DFT results

HISS+SOC gives pyrochlore Cd2Ta2O7 a theoretical minimum direct band gap of 4.841 eV. HSE gives CN (Pnnm) (+0.5% uniaxial strain along [010]) an a-axis lattice constant of 3.906 Å, a cell length b of 5.289 Å, a unit cell dimension c of 2.356 Å, a crystallographic density D_x of 3.550 g/cm³, a mean NN distance of 1.423 Å and a min. C–1NN distance of 1.423 Å. Experimentally, CN (Pnnm) has a = 3.935 Å (single crystal, synchrotron single-crystal XRD, on the paper's own axes). MACE-MPA-0 (machine-learned potential) gives SnZn4Se5 (I-4) a lowest zone-centre optic mode frequency (negative when imaginary) of 42.53 cm-1. GGA-PBEsol predicts that Ca1 Pb1 Sr2 Te4 (P2/m) (remark: without LO-TO splitting) has a highest Γ-point phonon frequency of 175 cm-1. SevenNet-0 (machine-learned potential) gives Ge1 Pd3 (I4/mcm) a ΔE_f of -0.43 eV/atom. GGA-PBEsol predicts that Y2NBr3 (C2/m) has a harmonic mean of the directional hole effective masses of 2.801 m0, a shear modulus (VRH average) of 11.74 GPa, a VRH-averaged elastic modulus E of 28.86 GPa, a highest Γ-point phonon frequency of the simulation cell of 586.0 cm-1, a Poisson's ratio ν_H in the Hill approximation of 0.229 and a longitudinal wave speed c_L in a polycrystal of 2.699 km/s. r²SCAN gives Al3 As2 In1 N2 (P3m1) (pressurized to 5 GPa) (remark: without LO-TO splitting) a highest Γ-point phonon frequency of 719 cm-1. HSE predicts that Pb4 S5 Sn1 (R-3m) has a volume per atom of 26.2 Å³/atom. PET-MAD-S 1.6 (machine-learned potential) predicts that Fr2 H6 Pd1 (Fm-3m) has a lowest zone-centre optic mode frequency (negative when imaginary) of 48.40 cm-1. r²SCAN predicts that Ge2 Nb1 Ti1 (P2/m) (lattice fixed to that of HfTiGe2) has a theoretical energy band gap of 0.00 eV. HSE gives Cd1 I4 Na2 (I-42m) a volume per atom of 48.8 Å³/atom. r2SCAN+rVV10 gives Pd1 Se1 Te1 (P21/c) a N(E) within ~0.4 eV of E_F of 0.500 states/eV per atom. PET-MAD-S 1.6+D3(BJ) (machine-learned potential) predicts that In5 N2 P3 (R3m) has a volume per atom of 21.0 Å³/atom. LDA gives MgCO3 (P321) (+1% uniaxial strain along [0001]) a theoretical energy band gap of 4.68 eV. LDA gives Al1 Ga3 Sc4 (Cm) (pressurized to 10 GPa) a N(E) within ~0.2 eV of E_F of 1.029 states/eV per atom. GGA-PBEsol gives Li2 Lu1 Se4 Y1 (P2/m) a harmonic mean of the directional hole effective masses of 0.571 m0, a shear modulus (VRH average) of 29.53 GPa, a VRH-averaged elastic modulus E of 73.07 GPa, a Poisson's ratio ν_H in the Hill approximation of 0.237 and a longitudinal wave speed c_L in a polycrystal of 3.892 km/s. HSE06+BSE predicts that Ag5 Bi1 F8 (C2/m) has a binding energy of the first direct exciton of 1.142 eV. GGA-PBEsol gives WIr2In (P4/mmm) an elastic stiffness constant C13 of 173.7 GPa, an elastic stiffness constant C33 of 372.1 GPa, an elastic stiffness constant C44 of 102.8 GPa, a Drude plasma energy ħω_p averaged over directions of 6.451 eV, an unscreened plasma energy in the basal plane of 6.375 eV and an intraband plasma frequency ω_p (E ∥ c) of 6.602 eV. RS-DDH predicts that Cs1 H1 (P63/mmc) has a theoretical energy band gap of 4.36 eV. Experiment gives Cs1 H1 (Fm-3m) a band gap of 4.4 eV (at zero pressure). GGA-PBEsol predicts that rutile MgF2 (P42/mnm) has an elastic stiffness constant C33 of 201.4 GPa, an elastic stiffness constant C44 of 53.04 GPa, a Poisson's ratio ν_H in the Hill approximation of 0.281, a longitudinal wave speed c_L in a polycrystal of 7.344 km/s, a polycrystalline transverse sound velocity of 4.051 km/s and a Θ_D (elastic) of 606.2 K. Experiment gives it a C33 of 204.7 GPa (sellaite, single crystal), a C44 of 55.2 GPa (single crystal, 298 K, ultrasonic pulse), a Poisson's ratio of 0.27 (polycrystal, hot pressed), a longitudinal speed of sound of 7.41 km/s (rutile, polycrystal, 298 K, ultrasonic pulse), a transverse speed of sound of 4.164 km/s (rutile, polycrystal, 298 K, ultrasonic pulse) and a Debye temperature of 535 K (tetragonal, single crystal). GGA-PBEsol gives Co1 Ga1 Hf1 Os1 (F-43m) a lowest zone-centre optic mode frequency (negative when imaginary) of 183.0 cm-1. PET-OMAD-S (machine-learned potential) predicts that N3 Nb1 Ta1 V1 (Amm2) (remark: without LO-TO splitting) has a highest Γ-point phonon frequency of 612 cm-1. HSEsol+SOC predicts that In1 Ti3 (P4/mmm) has a N(E) within ~0.2 eV of E_F of 0.582 states/eV per atom and an average Fermi velocity of 3.871 10⁵ m/s. GGA-PBEsol gives H6 Ir1 Na1 Sn1 (P3m1) a volume per atom of 10.7 Å³/atom. PET-OMAD-S (machine-learned potential) predicts that Cu2 Hg1 S2 Sn1 Te2 (C2) has a shear modulus (VRH average) of 20.13 GPa, a VRH-averaged elastic modulus E of 54.13 GPa, a highest Γ-point phonon frequency of the simulation cell of 303.4 cm-1, a Poisson's ratio ν_H in the Hill approximation of 0.345, a longitudinal wave speed c_L in a polycrystal of 3.644 km/s and a polycrystalline transverse sound velocity of 1.774 km/s. rSCAN gives La1 N1 Zn1 (P42/mmc) (lattice fixed to that of LaNiN) a N(E) within ~0.2 eV of E_F of 0.653 states/eV per atom. r²SCAN predicts that CaZn3SeTe3 (R3m) (at 2 GPa) has a (V − V_0)/V_0 of -4.050 %. MS1 predicts that Pd3Au (I4/mmm) (at 4 GPa) has a volume per atom of 14.9 Å³/atom. GGA-PBEsol gives Nb1 O4 Rb3 (Imm2) (remark: without LO-TO splitting) a highest Γ-point phonon frequency of 828 cm-1. LDA gives Ca2 Mo1 O8 Se1 (I-4) a ΔE_f of -2.44 eV/atom. r2SCAN+SOC gives Ti2W2CN (Imm2) a theoretical energy band gap of 0.00 eV. MACE-MPA-0 (machine-learned potential) predicts that Hg4 Se3 Te1 (Cm) has a lowest zone-centre optic mode frequency (negative when imaginary) of 16.44 cm-1.